Computed values

## W2S3Te (space group Imm2)
LDA results
formation energy per atom: -0.80 eV per atom

## GaIn2PAs2 (space group P3m1)
PBEsol results
formation energy per atom: -0.23 eV per atom

## TiCo (space group P-6m2)
rSCAN results
remark: doubtful: it includes the strain energy of another functional's geometry
formation energy per atom: 0.11 eV per atom
experiment: TiCo (Pm-3m): formation enthalpy = -82.6 kJ/mol (298 K, direct synthesis calorimetry)

## Ti3IrSi4 (space group Pm)
MACE-MPA-0 (machine-learned potential) results
formation energy per atom: -0.63 eV per atom

## NiAgAl2 (space group R-3m)
MACE-MPA-0 (machine-learned potential) results
formation energy per atom: -0.21 eV per atom

## Ti2Ni2AlP (space group R3m)
PBEsol results
remark: doubtful: it includes the strain energy of another functional's geometry
formation energy per atom: -0.70 eV per atom

## AlGa2P2As (space group Imm2)
PBE results
formation energy per atom: -0.45 eV per atom

## Li2PbTeO6 (space group R3)
SevenNet-l3i5 (machine-learned potential) results
formation energy per atom: -1.32 eV per atom

## YSc2GaN4 (space group Cm)
PET-MAD-S 1.6 (machine-learned potential) results
formation energy per atom: -1.59 eV per atom

## TaNbO5 (space group I4mm)
SevenNet-0 (machine-learned potential) results
formation energy per atom: -2.62 eV per atom

## ScHfCo2 (space group Pm-3m)
PBE results
formation energy per atom: -0.41 eV per atom

## CoAgSn8 (space group C222)
PBEsol results
formation energy per atom: -0.07 eV per atom

## HfZrSi2O8 (space group C2/m)
r2SCAN+D3(BJ) results
remark: doubtful: it includes the strain energy of another functional's geometry
formation energy per atom: -3.16 eV per atom

## c-HfO2
PBEsol results
remark: doubtful: it includes the strain energy of another functional's geometry
formation energy per atom: -3.60 eV per atom
experiment: HfO2 (phase not stated): formation enthalpy = -1145 kJ/mol (298 K)

## TaSiC2 (space group P3m1), P3m1-ordered, unlike-pair fraction 12%
PBE results
formation energy per atom: -0.06 eV per atom

## CoRhAl2 (space group P4/mmm)
PBE results
formation energy per atom: -0.81 eV per atom

## Cu2InAlO4 (space group P-31m)
SevenNet-l3i5 (machine-learned potential) results
formation energy per atom: -1.57 eV per atom

## Pb2TiSnO6 (space group Pmm2)
PBEsol results
formation energy per atom: -1.90 eV per atom

## LaAl2Ga2 (space group P-3m1)
SevenNet-l3i5 (machine-learned potential) results
formation energy per atom: -0.38 eV per atom

## Ge7Si (space group P3m1)
PBEsol results
formation energy per atom: 0.01 eV per atom

## MgCNi3 (space group Pm-3m)
r2SCAN+rVV10 results
remark: doubtful: it includes the strain energy of another functional's geometry
formation energy per atom: -0.12 eV per atom

## MnCoBi (space group Pnma)
PET-OMat-S (machine-learned potential) results
formation energy per atom: 0.32 eV per atom

## CdHgSTe (space group R3m)
PBE results
formation energy per atom: -0.28 eV per atom

## InGaAl2Se6 (space group R3)
PBE results
formation energy per atom: -0.59 eV per atom

## InSe (space group P6_3/mmc)
MS2 results
remark: doubtful: it includes the strain energy of another functional's geometry
formation energy per atom: -0.38 eV per atom
experiment: InSe (R3m): formation enthalpy = -118 kJ/mol, or -0.611 eV per atom (at 298 K)

## Au3Ag2In2Sn3 (space group Pm)
r2SCAN results
formation energy per atom: -0.01 eV per atom

## BeV2In2 (space group Cmce)
PBE results
formation energy per atom: 0.15 eV per atom

## K4AgAuBiSb (space group Cm)
SevenNet-0 (machine-learned potential) results
formation energy per atom: -0.44 eV per atom

## AuCu3-type YSn3 (space group Pm-3m)
r2SCAN results
formation energy per atom: -0.41 eV per atom
experiment: formation enthalpy = -209.2 kJ/mol (calorimetry)

## NaSi5 (space group P-42_1m)
PBEsol+D3(BJ) results
remark: doubtful: it includes the strain energy of another functional's geometry
formation energy per atom: 0.07 eV per atom

## alpha-W2C (space group P-3m1)
revTPSS results
formation energy per atom: -0.01 eV per atom
experiment: formation enthalpy = -26.4 kJ/mol (298 K)

## GeSi11 (space group P3m1)
MACE-MPA-0 (machine-learned potential) results
formation energy per atom: 0.00 eV per atom